First-principles data

Compound; Symmetry; Case; experiment; Functional; Remark; Result
MnFeGe₂; No. 123; -; -; GGA-PBEsol; -; formation enthalpy -0.1 eV atom⁻¹
AuSn₂Te₃; No. 71; -; -; LDA; -; electronic density of states near the Fermi level (within about 0.2 eV) 0.423 states/eV per atom
Ga4BAs4Sb; R3m; -; -; HSE; -; calculated bandgap energy 0.0 eV
Ca6AlSnO2; Fm-3m; -; -; r²SCAN; -; "a 9.652 Å; mass per unit volume 3.088 g/cm^3; mean distance to the closest neighbouring atom 2.613 Å; shortest Sn–neighbor distance in the first coordination shell 3.413 Å; longest Sn–X distance (X = first-shell neighbor) 3.413 Å"
CdGaSbSe; No. 160; -; -; vdW-DF2; -; bulk modulus B 35 GPa
SrFeCr₂O₈; No. 164; ε = +2% along [112̄0], all other strain components zero; -; PBEsol+DMFT; -; "largest persistent d-electron local moment in the paramagnet 4.595 μB; largest instantaneous d-electron local moment 4.642 μB"
Pb₃P₂O₈; No. 12; -; Pb3P2O8 (C2/c): formation enthalpy -2594 kJ/mol, or -2.068 eV/atom (298.15 K); MACE-MPA-0 (machine-learned potential); doubtful: it includes the strain energy of another functional's geometry; formation enthalpy -2.0 eV atom⁻¹
Pd4Ag5; C2/m; -; -; SCAN; -; formation enthalpy -0.1 eV atom⁻¹
MgZrO₃ (magnesium zirconate); No. 38; -; -; HSE; -; calculated bandgap energy 3.5 eV
α-nitrogen; No. 205; -; -; r2SCAN+D3(BJ); -; conduction-band effective mass 1.72 m₀
YCuC; P42/mmc; -; -; HSE; -; bulk modulus B 120 GPa
Zn₂SbMn₃O₈; No. 166; -; -; HSE; not the ground state; net spin moment 1.0 μB/atom
Pd₃Pt₉Al₄; No. 38; -; -; SevenNet-l3i5 (machine-learned potential); -; mean atomic volume 15 Å³ per atom
LiBSe₂; No. 122; -; -; GGA-PBEsol; -; "shear sound speed (polycrystalline) 2.565 km s⁻¹; Debye temperature (elastic) 328.3 K"
CoPtAl₂; No. 4; ε = +1.5% along [100], all other strain components zero; -; HSE; -; "electronic density of states near the Fermi level (within about 0.2 eV) 0.168 states/eV per atom; spin polarization around the Fermi energy -43.22 %; max. atomic spin moment ms 1.555 μB"
RbVN2; Fd-3m; -; -; GGA-PBEsol; doubtful; directional harmonic mean hole mass ⟨1/mh*⟩⁻¹ 0.252 m₀
2H-LiTaS₂; -; -; -; SevenNet-0 (machine-learned potential); without LO-TO splitting; highest phonon wavenumber at q = 0 (without LO–TO splitting) 374 cm⁻¹
ZrNbCN; No. 51; (001) plane strained biaxially by +1%, remaining dimensions unchanged; -; HISS; -; electronic density of states near the Fermi level (within about 0.2 eV) 0.167 states/eV per atom
HgMg₄Se₂Te₃; No. 160; -0.8% [112̄0] uniaxial strain; -; GW (G0W0@r2SCAN); -; calculated bandgap energy 1.8 eV
1T-tantalum disulfide; -; +2% [112̄0] uniaxial strain; -; r2SCAN+D3(BJ); -; "electronic density of states near the Fermi level (within about 0.2 eV) 0.523 states/eV per atom; average Fermi velocity 5.229 10⁵ m/s; strain energy Es 3.556 meV per atom; uniaxial stress σ (positive in tension) 2.985 GPa"
Pt4Cu3Al; I4/mmm; -; -; OFR2; doubtful: it includes the strain energy of another functional's geometry; formation enthalpy -0.4 eV atom⁻¹
Ge₃Cl₈; No. 219; -; -; HSE06+D3(BJ); doubtful; directional harmonic mean hole mass ⟨1/mh*⟩⁻¹ 5.085 m₀
double perovskite Ba₂ScTaO₆; No. 225; -; band gap 4.66 eV (powder, diffuse reflectance); DD-r2SCANH; -; calculated direct gap Eg,dir 5.335 eV
In₂Ga₃P₅; No. 8; using the In₂Ga₃As₅ cell parameters; -; HSE; -; "mean distance to the closest neighbouring atom 2.490 Å; ⟨dNN⟩ (P site, 4-fold coordination) 2.533 Å"